Computed values

We ran SevenNet-l3i5 (machine-learned potential) on K3Sb (space group P63/mmc) (+2% biaxial strain in the (0001) plane) and found that its volume is 45.7 Å³/atom. In experiments on unstrained K3Sb (P63/mmc), the volume is 42.02 Å³/atom (diffraction).
We ran PET-OMat-S (machine-learned potential) on ordered YSc0.5In0.25Ga0.25N2 (space group Pm) (remark: without LO-TO splitting) and found that its highest zone-center phonon frequency is 586 cm-1.
When TaNbO5 (space group Pm) (-1.2% biaxial strain in the (010) plane) is calculated with SevenNet-0+D3(BJ) (machine-learned potential), the volume is 13.8 Å³/atom.
When BaHg2Si2Se7 (space group Pc) is calculated with PBEsol, the shortest distance from Hg to its first shell of neighbours is 2.506 Å and the longest distance from Hg to its first shell of neighbours is 2.660 Å.
When novgorodovaite (CaCH2O3Cl) (-2% (001) biaxial strain) is calculated with PBE, the theoretical smallest direct gap is 3.561 eV.
We ran PET-OMat-S (machine-learned potential) on V3BiSb (space group R-3m) (+0.5% (0001) biaxial strain) and found that its volume is 18.5 Å³/atom.
When P2Se (space group I41/amd) is calculated with PBEsol, the volume is 17.2 Å³/atom.
When Pd2PtCo3O6 (space group C2/m) is calculated with r2SCAN, the volume is 10.2 Å³/atom.
We ran AM05 on CsCl-type MnHg (space group Pm-3m) and found that its density of states within about 0.4 eV of the Fermi level is 0.585 states/eV per atom and its largest spin moment on one atom is 3.593 μB. When it is measured, the ordered moment is 3.7 μB (powder, for Mn, neutron diffraction).
We ran PBE on palmierite-type Ba3Nb2O8 (space group R-3m) and found that its volume is 17.9 Å³/atom. In the lab, it shows a volume of 17.29 Å³/atom (diffraction).
We ran r2SCAN on TaTiN2 (space group P4/mmm) (+0.8% (001) biaxial strain) and found that its theoretical band gap is 0.00 eV.
When In2GaSb3 (space group I-4m2) (+2% (001) biaxial strain) is calculated with PET-OMat-S (machine-learned potential), the energy relative to the unstrained cell is 4.227 meV/atom and the mean in-plane stress, positive in tension is 1.007 GPa.